Computed values

DFT (r2SCAN) run on monoclinic hafnium titanium vanadium oxide (Hf2TiVO8) (Cm) finished: formation energy = -3.3 eV per atom
PET-OMat-S+D3(BJ) (machine-learned potential) run on tetragonal LiBS2 (I-42d) finished: shear modulus (Hill average) = 37.17 GPa, Young's modulus (Hill average) = 95.62 GPa, elastic constant C11 = 141.7 GPa, elastic constant C12 = 36.45 GPa, elastic constant C13 = 60.05 GPa, elastic constant C33 = 84.96 GPa
DFT (LDA) run on Al (Fm-3m), started as fcc finished: density of states within about 0.2 eV of the Fermi level = 0.402 states/eV per atom, mean Fermi velocity = 14.34 10⁵ m/s, shear modulus (Hill average) = 30.46 GPa, Young's modulus (Hill average) = 81.61 GPa, energy relative to the hcp structure = -31.82 meV/atom [observed: shear modulus 27 GPa (291 K), Young's modulus 70.6 GPa]
DFT-PBEsol run on YAlN2 (P3m1), -1.6% biaxial strain in the (0001) plane finished: volume = 14 Å³ per atom
DFT (r2SCAN) run on L12 PaIr3, biaxially strained by +1.2% in the (001) plane finished: volume = 17 Å³ per atom [observed: unstrained PaIr3 (Pm-3m): volume 16.57 Å³/atom (diffraction)]
DFT (LDA) run on trigonal S (P3_121) (remark: doubtful: it relaxed to a cell whose proportions differ from the given one's by over 8%) finished: volume = 21 Å³ per atom [observed: S (Fddd): volume 25.32 Å³/atom (diffraction)]
rev-vdW-DF2 run on hexagonal tin molybdenum sulfide (SnMoS4) (P-6m2), biaxially strained by -1.2% in the (0001) plane finished: strain normal to the (0001) plane = 0.515 %
DFT (LDA) run on rhombohedral MnPSe3 (R-3) (remark: not the ground state) finished: volume = 21 Å³ per atom